formula & symmetry & case & experiment & theory & remark & result \\
\hline
LiPdGa2 & Fm-3m & - & - & LDA & - & density of electronic states g(E) within roughly 0.2 eV on either side of the Fermi level 0.234 states/eV per atom; average Fermi velocity 10.45 10⁵ m/s \\
Cd2BiCl & R-3m & - & - & GGA-PBEsol & - & density of electronic states g(E) within roughly 0.2 eV on either side of the Fermi level 0.330 states/eV per atom; average Fermi velocity 6.865 10⁵ m/s \\
Pd4GeSn & P-6m2 & - & - & GGA-PBE & - & density of electronic states g(E) within roughly 0.2 eV on either side of the Fermi level 0.464 states/eV per atom \\
Ga2O3 & P-4m2 & - & - & LDA+U & - & density of electronic states g(E) within roughly 0.2 eV on either side of the Fermi level 0.152 states/eV per atom \\
TaZrCN & P3m1 & -2.4% uniaxial deformation along [1-100] & - & GGA-PBE & - & density of electronic states g(E) within roughly 0.2 eV on either side of the Fermi level 0.712 states/eV per atom; average Fermi velocity 3.006 10⁵ m/s; strain-induced change in total energy 8.515 meV atom⁻¹; stress along the uniaxial loading direction (positive for tension) -9.847 GPa \\
In2BAs3 & P3m1 & - & - & LDA & - & density of electronic states g(E) within roughly 0.2 eV on either side of the Fermi level 0.075 states/eV per atom \\
VMoN2 & P-3m1 & (0001) in-plane biaxial strain of +2.4% & - & GGA-PBE & - & density of electronic states g(E) within roughly 0.2 eV on either side of the Fermi level 0.496 states/eV per atom; average Fermi velocity 4.589 10⁵ m/s \\
Ta3Sn & Pm-3n & - & - & r²SCAN & - & density of electronic states g(E) within roughly 0.2 eV on either side of the Fermi level 1.086 states/eV per atom \\
YAl2 & Fd-3m & +1% biaxial strain in the (001) plane, other dimensions held & - & GGA-PBE & - & density of electronic states g(E) within roughly 0.2 eV on either side of the Fermi level 0.592 states/eV per atom; strain-induced change in total energy 2.480 meV atom⁻¹; direction-averaged in-plane stress σip (positive for tension) 1.960 GPa \\
ScBiFe2O6 & C2/m & - & - & GGA-PBEsol & - & density of electronic states g(E) within roughly 0.2 eV on either side of the Fermi level 0.548 states/eV per atom; spin polarisation near the Fermi level -50.00 %; maximum site-projected spin moment 1.805 μ_B \\
TiBiFe2O6 & R3 & - & - & GGA-PBE & not the ground state & density of electronic states g(E) within roughly 0.2 eV on either side of the Fermi level 0.560 states/eV per atom; spin polarisation near the Fermi level -99.98 %; maximum site-projected spin moment 3.485 μ_B \\
TiCoNi2Al2 & P3m1 & (0001) in-plane biaxial strain of +3% & - & GGA-PBE & - & density of electronic states g(E) within roughly 0.2 eV on either side of the Fermi level 0.853 states/eV per atom; strain-induced change in total energy 23.00 meV atom⁻¹; direction-averaged in-plane stress σip (positive for tension) 9.583 GPa \\
B4SbN3 & P-43m & - & - & rSCAN & - & density of electronic states g(E) within roughly 0.2 eV on either side of the Fermi level 0.066 states/eV per atom \\
LiHgB2C2 & P-3m1 & at 2 GPa & - & PBE+D4 & - & density of electronic states g(E) within roughly 0.2 eV on either side of the Fermi level 0.236 states/eV per atom \\
TiSnTe4 & P2/m & -2% uniaxial deformation along [010] & - & GGA-PBE & - & density of electronic states g(E) within roughly 0.2 eV on either side of the Fermi level 0.524 states/eV per atom \\
Pt7Cu3 & C2 & - & - & r²SCAN & - & density of electronic states g(E) within roughly 0.2 eV on either side of the Fermi level 1.125 states/eV per atom \\
Co2InSb & P2_1 & - & - & LDA & doubtful: the average over energy may be far from the value at the Fermi level itself, and can even change the other way & density of electronic states g(E) within roughly 0.2 eV on either side of the Fermi level 0.629 states/eV per atom \\
MoB & I41/amd & +3% biaxial strain in the (100) plane & - & GGA-PBEsol & - & density of electronic states g(E) within roughly 0.2 eV on either side of the Fermi level 0.371 states/eV per atom; strain-induced change in total energy 34.59 meV atom⁻¹; direction-averaged in-plane stress σip (positive for tension) 17.31 GPa \\
NdFeO3 & Pm-3m & at a pressure of 5 GPa & NdFeO3 (Pnma) at ambient pressure: ordered moment = 4.57 μB (for Fe, 43 K, neutron powder diffraction) & LAK & not the ground state & density of electronic states g(E) within roughly 0.2 eV on either side of the Fermi level 1.346 states/eV per atom; spin polarisation near the Fermi level 76.47 %; maximum site-projected spin moment 3.524 μ_B \\
TaNbCN & Cm & at a pressure of 6 GPa & - & GGA-PBEsol & - & density of electronic states g(E) within roughly 0.2 eV on either side of the Fermi level 0.507 states/eV per atom; average Fermi velocity 3.443 10⁵ m/s \\
half-Heusler DyPtBi & - & (001) in-plane biaxial strain of -1.5% & - & GGA-PBE & doubtful: the cells may be in different spin or electronic states, so their differences needn't come from the stated change & density of electronic states g(E) within roughly 0.2 eV on either side of the Fermi level 2.087 states/eV per atom; average Fermi velocity 0.770 10⁵ m/s; spin polarisation near the Fermi level -88.88 %; maximum site-projected spin moment 4.646 μ_B; strain-induced change in total energy -29.23 meV atom⁻¹ \\
CSi9 & I-4m2 & - & - & r²SCAN & doubtful & density of electronic states g(E) within roughly 0.2 eV on either side of the Fermi level 0.026 states/eV per atom \\
Pb2NbTiO6 & P4/mmm & (110) in-plane biaxial strain of +1.2% & - & GGA-PBE & doubtful: the k-mesh, or the interpolation on it, may be too coarse & density of electronic states g(E) within roughly 0.2 eV on either side of the Fermi level 0.233 states/eV per atom \\
LiPd2Sn & Fm-3m & - & - & GGA-PBEsol & - & density of electronic states g(E) within roughly 0.2 eV on either side of the Fermi level 0.396 states/eV per atom; average Fermi velocity 8.711 10⁵ m/s; Voigt–Reuss–Hill shear modulus 24.34 GPa; Young's modulus (Voigt–Reuss–Hill average) 68.59 GPa; c11 130.9 GPa; c12 122.7 GPa \\